When orthorhombic zinc monoarsenide is calculated with revTPSS, the formation energy is -0.07 eV/atom.
We ran B3LYP on Hf2SnC MAX phase (P63/mmc) and found that its lattice constant a is 3.371 Å and its lattice constant c is 14.551 Å. In the lab, it shows a = 3.32, c = 14.388 Å.
We ran G0W0 from HSE06 on O3-lithium cobalt oxide (r2SCAN+U relaxed structure) and found that its calculated least direct gap is 4.49 eV.
When CaAlSiN₃ (CASN) (Cc) is calculated with vdW-DF-cx, the volume is 11.8 Å³/atom.
When Ba₂YCu₄O₈ (Y-124) (Cmmm) is calculated with BLYP, the volume is 14.5 Å³/atom. When Ba2YCu4O8 (Cmmm) is measured, the volume is 13.49 Å³/atom (295 K, diffraction).
We ran RPBE on CaZn₂P₂ (P3̄m1) and found that its lattice constant a is 4.086 Å and its lattice constant c is 6.929 Å. Experiment gives it a = 4.038, c = 6.836 Å (CaAl2Si2 type, X-ray diffraction).
When YAg₂ (I4/mmm) is calculated with DFT-LDA, the formation energy is -0.37 eV/atom. Measurements on it find a formation enthalpy of -79.8 kJ/mol (high-temperature direct synthesis calorimetry).
We ran vdW-DF2 on AlCl₃ (aluminum chloride) (C2/m) and found that its lattice constant a is 6.089 Å, its lattice constant b is 10.533 Å, its lattice constant c is 6.249 Å and its cell angle β is 108.57 degrees. In experiments on it, a = 5.914, b = 10.234, c = 6.148 Å (diffraction structure refinement, on the paper's own axes).
When GaAs (gallium arsenide) is calculated with DFT (PBEsol), the formation energy is -0.32 eV/atom. In experiments on it, the formation enthalpy is -74.1 kJ/mol, or -0.384 eV/atom (zincblende, 298.15 K).
We ran BEEF-vdW, with its ensemble's spread on rutile-type magnesium hydride and found that its formation energy is -0.20 eV/atom. Measurements on MgH2 (P42/mnm) find a formation enthalpy of -75.3 kJ/mol (298.15 K).
When monazite-type lead chromate is calculated with r2SCAN meta-GGA, the volume is 14.7 Å³/atom. In experiments on it, the volume is 14.67 Å³/atom (diffraction).
We ran BEEF-vdW on CuAl2-type iron digermanide (remark: in its own antiferromagnetic order) and found that its net magnetic moment is 0.00 μB/atom.
When Heusler Pd₂ZrSn is calculated with BLYP, the lattice constant a is 6.752 Å. When it is measured, a = 6.561 Å (cubic MnCu2Al-type full Heusler, 300 K, powder XRD).
We ran PBE0 on Li₂In₂GeSe₆ (Cc) (cell and ions relaxed in r2SCAN+rVV10) and found that its calculated least direct gap is 2.83 eV. When it is measured, the band gap is 2.3 eV.
We ran optB88-vdW on NbPt₃ (P2₁/m) and found that its volume is 16.0 Å³/atom. In experiments on NbPt3 (P21/m), the volume is 15.35 Å³/atom (diffraction).
We ran evGW0 on Li₂In₂SiS₆ (Cc) (r2SCAN-optimized structure) and found that its calculated band gap is 4.09 eV. Measurements on Li2In2SiS6 (Cc) find a band gap of 3.61 eV.